{"formula": "CaGa2Se4", "sg": "Cccm", "xc": "PET-MAD-S 1.6 (machine-learned potential)", "Debye temperature ΘD from the average sound velocity [K]": 236.6}
{"formula": "CdZnS2", "sg": "P3m1", "case": "-1% biaxial strain in the (0001) plane", "xc": "PBEsol", "remark": "doubtful", "static relative permittivity": 9.3}
{"formula": "AlH6K2Li", "sg": "Fm-3m", "case": "at 3 GPa", "xc": "PBEsol", "volume [Å^3/atom]": 10.5}
{"formula": "Cs2Sn2Br4ClI", "sg": "Amm2", "xc": "SevenNet-l3i5 (machine-learned potential)", "enthalpy of formation [eV per atom]": -1.31}
{"formula": "Fe4RuV", "sg": "F-43m", "xc": "WC", "remark": "doubtful", "N(E) within ~0.2 eV of EF [states/eV per atom]": 1.393, "spin polarization near EF [%]": -19.90, "largest atomic spin magnetic moment [μB]": 2.058}
{"formula": "Hf2TiSe3Te3", "sg": "P3m1", "case": "at 2 GPa", "xc": "WC", "N(E) within ~0.2 eV of EF [states/eV per atom]": 0.309}
{"formula": "GeS2", "sg": "I-42d", "case": "+2.4% biaxial strain in the (110) plane, other dimensions held", "xc": "HISS", "theoretical energy gap [eV]": 4.40, "measured": "unstrained GeS2 (phase not stated): band gap 3.4 eV"}
{"formula": "AlFe3", "sg": "Fm-3m", "xc": "r2SCAN", "N(E) within ~0.2 eV of EF [states/eV per atom]": 0.945, "average electron speed at the Fermi level [10⁵ m/s]": 3.041, "spin polarization near EF [%]": -64.77, "largest atomic spin magnetic moment [μB]": 2.666, "measured": "ordered moment 1.46 μB (D03, for Fe, 298 K, A site, neutron diffraction)"}
{"formula": "Hf2NbAu", "sg": "P4/mmm", "xc": "PBEsol+DMFT", "maximum dynamically screened moment of a d shell in the paramagnetic state [μB]": 0.118, "largest instantaneous d-shell magnetic moment [μB]": 1.743, "quasiparticle mass enhancement": 1.054}
{"formula": "LuSc3N4", "sg": "P-43m", "xc": "r2SCAN", "hole eff. mass (directional harmonic avg.) [m_0]": 1.665}
{"formula": "GeHfO8Pb2", "sg": "Cmm2", "xc": "PBEsol", "theoretical minimum direct band gap [eV]": 0.247}
{"formula": "MgO6Zn5", "sg": "P-3m1", "xc": "PBEsol", "remark": "doubtful", "mean clamped-ion dielectric constant": 4.978, "isotropically averaged refractive index n(λ → ∞)": 2.231}
{"formula": "CMn4N", "sg": "Fdd2", "xc": "PBEsol", "total magnetic moment per atom [Bohr magnetons per atom]": 1.12}
{"formula": "AgGaSc", "sg": "P-6m2", "xc": "BLYP", "N(E) within ~0.2 eV of EF [states/eV per atom]": 0.801, "average electron speed at the Fermi level [10⁵ m/s]": 3.928}
{"formula": "Ag2CaGe2", "sg": "Fmmm", "xc": "HSE06", "volume [Å^3/atom]": 20.6, "measured": "Ag2CaGe2 (I4/mmm): volume 20.49 Å³/atom (diffraction)"}
{"formula": "CdPbS2", "sg": "P4/mmm", "xc": "HSE06", "N(E) within ~0.2 eV of EF [states/eV per atom]": 0.072}